Calculated properties

Compound & Space group & Case & Method & Remark & Result & measured \\
\hline
Ta₈CN₇ & No. 6 & -1.5% uniaxial strain parallel to [100] & r2SCAN & - & cell volume per atom 13.0 Å3/atom & - \\
GaAlSb2 & R3m & - & HSE06@PBE & - & theoretical bandgap energy 0.84 eV & - \\
ordered Si₀.₅Sn₀.₃₇₅Ge₀.₁₂₅ & No. 215 & - & r2SCAN & - & cell volume per atom 25.7 Å3/atom & - \\
CsLaSn₂O₆ & No. 121 & - & PBEsol & - & E_form -2.09 eV per atom & - \\
WFe₂Al & No. 225 & - & r2SCAN & not the ground state & cell volume per atom 12.2 Å3/atom & - \\
ordered Sc₀.₆In₀.₄N & No. 12 & +1% uniaxial strain parallel to [001] & PBE & - & cell volume per atom 12.3 Å3/atom & - \\
ScTaMn₄ & No. 187 & - & PBE & doubtful: it includes the strain energy of another functional's geometry & E_form -0.19 eV per atom & - \\
TaAl & No. 166 & - & LAK & doubtful: it includes the strain energy of another functional's geometry & E_form -0.11 eV per atom & TaAl (phase not stated): formation enthalpy = -19.2 kcal/mol (298 K) \\
Ca2Cd6SiGe & P4mm & - & PBEsol & doubtful & average DOS within approximately ±0.2 eV of the Fermi level 0.354 states/eV per atom & - \\
Hf2ZrTiS8 & I-4 & - & r2SCAN & doubtful & me* 3.29 m₀ & - \\
In₆AlN₇ & No. 12 & - & HSE06+D3(BJ)-ATM & - & theoretical minimum direct energy gap 1.760 eV & - \\
CuAu-ordered GaAlAs2 & P-4m2 & - & PET-OMat-S (machine-learned potential) & - & energy difference ΔE with respect to the C222 ordered configuration -0.216 meV per atom & - \\
scheelite-type KRuO₄ & - & (110) biaxial strain, ε = +4.5% & SevenNet-0 (machine-learned potential) & - & E_strained − E_unstrained 5.585 meV per atom; mean in-plane stress (negative in compression) 0.953 GPa & - \\
ordered W₀.₅Mo₀.₅Te₂ & - & atomically thin sheet, under an in-plane biaxial strain of -1.6% & HSE06 & - & theoretical minimum direct energy gap 1.663 eV & - \\
Ni₃SeO₆ & No. 146 & - & PBEsol & not the ground state & cell volume per atom 9.6 Å3/atom & - \\
β-cristobalite SiO₂ & No. 227 & (111) biaxial strain, ε = +0.5% & Tersoff (force field) & without LO-TO splitting & highest-frequency Γ mode without LO–TO splitting 1233 cm^-1 & unstrained SiO2 (P42/mnm): highest zone-centre phonon = 966.2 cm⁻¹ (Raman) \\